Sr₈Ca (space group No. 139), (100) surface plane, 12.4 Å thick; r2SCAN+rVV10; surface energy per unit area 0.51 J/m2
BaYAgS₂Se (space group No. 63), As on the Se site, sublattice concentration 1/6; vdW-DF2 (remark: doubtful: it includes the strain energy of another functional's geometry); energy of substitution 2.14 eV
TiVMoCo (space group F-43m), neutral Co-on-Mo antisite, 32-atom cell; DFT-r2SCAN; mean outward NN displacement Δr around the defect -0.021 Å; maximum atomic displacement in the host lattice 0.038 Å
ZrCu₆Ga₆ (space group No. 12), neutral vacancy on the Ga sublattice (site 1 of 3), 26 atoms per supercell; DFT-r2SCAN; density of states N(E) averaged over approximately EF ± 0.4 eV 0.335 states/eV per atom
Fe3Co2Pd (space group P4/mmm), (110) surface, 7.7 Å film; DFT-PBEsol; surface energy per unit area 2.50 J/m2
Sc₂NbSi₂ (space group No. 127), W on the Sc site, sublattice concentration 1/12; DFT-HSE06; density of states N(E) averaged over approximately EF ± 0.4 eV 0.511 states/eV per atom
tetragonal zircon bismuth vanadate, S on the O site, sublattice concentration 1/24; DFT-PBEsol; energy of substitution 3.18 eV
TiMo₃Se₈ (space group No. 187), As on the Se site (site 2 of 4), sublattice concentration 1/24; HSE06+D3(BJ) (remark: doubtful: it includes the strain energy of another functional's geometry); energy of substitution 1.66 eV
CaY₃ (space group No. 194); r2SCAN-L; density of states N(E) averaged over approximately EF ± 0.2 eV 2.250 states/eV per atom
CoNi₂Zn (space group No. 139), (100) surface plane, 7.1 Å thick; DFT-HSE06 (remark: doubtful: the cells may be in different spin or electronic states, so their differences needn't come from the stated change); density of states N(E) averaged over approximately EF ± 0.2 eV 0.306 states/eV per atom; spin polarization near EF 18.32 %; largest single-site spin moment (m_max) 2.053 Bohr magnetons
Ru₆CoAg (space group No. 123), Au on the Co site, sublattice concentration 1/4; DFT-r2SCAN; energy of substitution 1.01 eV
Zn₂NBr (space group No. 33), (100) surface plane, 15.5 Å thick; DFT-HSE06; theoretical bandgap 2.70 eV; vs measured: bulk Zn2NBr (Pna21): band gap = 3.28 eV